Computed values

When tetragonal Na3PS4 (P-421c) is calculated with revPBE (remark: without LO-TO splitting), the highest-frequency Γ mode without LO–TO splitting is 534 1/cm. In experiments on it, the highest zone-centre phonon is 570 cm⁻¹ (powder, 100 K, Raman).